Calculated properties

[PBEsol] FrRbAg2Te2 in P-3m1 (remark: without LO-TO splitting): maximum zone-center phonon frequency (no LO-TO splitting) = 140 cm⁻¹
[SevenNet-0 (machine-learned potential)] lanthanum platinum arsenide (LaPtAs) in P63/mmc (remark: without LO-TO splitting): maximum zone-center phonon frequency (no LO-TO splitting) = 170 cm⁻¹
[r2SCAN] TaNi6In in P4/mmm (remark: without LO-TO splitting): maximum zone-center phonon frequency (no LO-TO splitting) = 262 cm⁻¹
[HSE06] magnesium hafnium arsenide (MgHf3As4) in Pm-3m (remark: without LO-TO splitting): maximum zone-center phonon frequency (no LO-TO splitting) = 255 cm⁻¹
[PBEsol] Pt2Cu3 in R-3m, +2.4% biaxial strain in the (0001) plane, other dimensions held (remark: without LO-TO splitting): maximum zone-center phonon frequency (no LO-TO splitting) = 234 cm⁻¹
[r2SCAN] zirconium tantalum nitride (ZrTa2N) in P4/nmm (remark: without LO-TO splitting): maximum zone-center phonon frequency (no LO-TO splitting) = 547 cm⁻¹
[PET-OMat-S (machine-learned potential)] titanium ruthenium silicide (Ti2RuSi2) in Immm (remark: without LO-TO splitting): maximum zone-center phonon frequency (no LO-TO splitting) = 495 cm⁻¹
[HSE06] TiNb5In2 intermetallic in I4/mmm (remark: without LO-TO splitting): maximum zone-center phonon frequency (no LO-TO splitting) = 255 cm⁻¹
[SevenNet-0 (machine-learned potential)] L12 HfPt3, (001)-plane biaxial strain: -1.5% (remark: without LO-TO splitting): maximum zone-center phonon frequency (no LO-TO splitting) = 127 cm⁻¹
[MACE-MPA-0 (machine-learned potential)] calcium bismuth oxide (CaBi2O6) in P-31m, (0001)-plane biaxial strain: -1% (remark: without LO-TO splitting): maximum zone-center phonon frequency (no LO-TO splitting) = 572 cm⁻¹
[PET-OMat-S (machine-learned potential)] Fe5In intermetallic in P-3m1 (remark: without LO-TO splitting): maximum zone-center phonon frequency (no LO-TO splitting) = 280 cm⁻¹
[HSE06] AgCu2Ga intermetallic in P4/mmm, same cell size and shape as RhCu2Ga (remark: doubtful: differences from other cells or methods may come from unequal k-meshes, smearings or other settings; without LO-TO splitting): maximum zone-center phonon frequency (no LO-TO splitting) = 248 cm⁻¹
[r2SCAN] wurtzite CdO in P63mc, -1% uniaxial strain along [1-100] (remark: without LO-TO splitting): maximum zone-center phonon frequency (no LO-TO splitting) = 445 cm⁻¹; vs lab value: unstrained CdO (rocksalt, Fm-3m): highest zone-centre phonon = 262 cm⁻¹ (infrared measurements)
[EAM (force field)] Zr2PdCu3Al2 in P3m1 (remark: without LO-TO splitting): maximum zone-center phonon frequency (no LO-TO splitting) = 291 cm⁻¹
[SevenNet-l3i5 (machine-learned potential)] ordered Ga0.25Al0.75As0.75Sb0.25 in Cm, (100)-plane biaxial strain: -0.5% (remark: without LO-TO splitting): maximum zone-center phonon frequency (no LO-TO splitting) = 333 cm⁻¹
[HSE12s] CrSi in P213 (remark: without LO-TO splitting): maximum zone-center phonon frequency (no LO-TO splitting) = 470 cm⁻¹